Measurements on Al0.5Ga1.5O3 (alloy, monoclinic beta, C2/m) find a band gap of 5.15 eV (film, XPS energy loss onset). GLLB-SC gives AlGa3O6 in R3 (+3% biaxial strain in the (0001) plane) a calculated smallest direct gap of 5.038 eV. GGA-PBEsol gives ScCuAl4Ge2 in R-3m a lowest optical phonon at the zone centre (negative if imaginary) of 83.04 cm⁻¹. r²SCAN+D3(BJ) predicts that Cu2NCl in P-6m2 has a magnetic moment of 0.2 μB per atom. PBEsol+DMFT predicts that MnCo3 in P63/mmc (-1% biaxial strain in the (0001) plane) has a largest lasting moment of a d shell in the paramagnet of 1.099 μB, a largest instantaneous moment of a d shell of 2.311 μB and a mass enhancement of the quasiparticles of 1.860. HSE06 hybrid DFT gives MnNiV2O7 in C2 (-4.5% axial strain in the [001] direction) (remark: not the ground state; doubtful: it relaxed to a cell whose proportions differ from the given one's by over 8%) a largest spin moment on one atom of 4.363 μB, an energy relative to the unstrained cell of 7.490 meV/atom and a uniaxial stress, positive in tension of -4.076 GPa. sX-LDA predicts that W3S2Se4 in P3m1 (+1% axial strain in the [11-20] direction) has a calculated smallest direct gap of 1.009 eV. BEEF-vdW predicts that PdNiGe2 in P21/m has a density of states within about 0.2 eV of the Fermi level of 0.360 states/eV per atom. r²SCAN+rVV10 gives Ca3Mn2O7 in I4/mmm (remark: not the ground state) a largest spin moment on one atom of 2.679 μB. rMS-RPBEl gives ordered ScAs0.5Sb0.5 in Imma (remark: doubtful: it includes the strain energy of another functional's geometry) an energy relative to the P4/mmm order of -24.25 meV/atom. GGA-PBEsol gives SrIrNiBiSb in P4/nmm a density of states within about 0.2 eV of the Fermi level of 0.696 states/eV per atom. OFR2 gives ordered Ba0.5Ca0.5O in P4/mmm a volume of 18 Å³ per atom. rigid-ion Morse (force field) gives Sr3CaZn4O8 in Pm a volume of 13 Å³ per atom.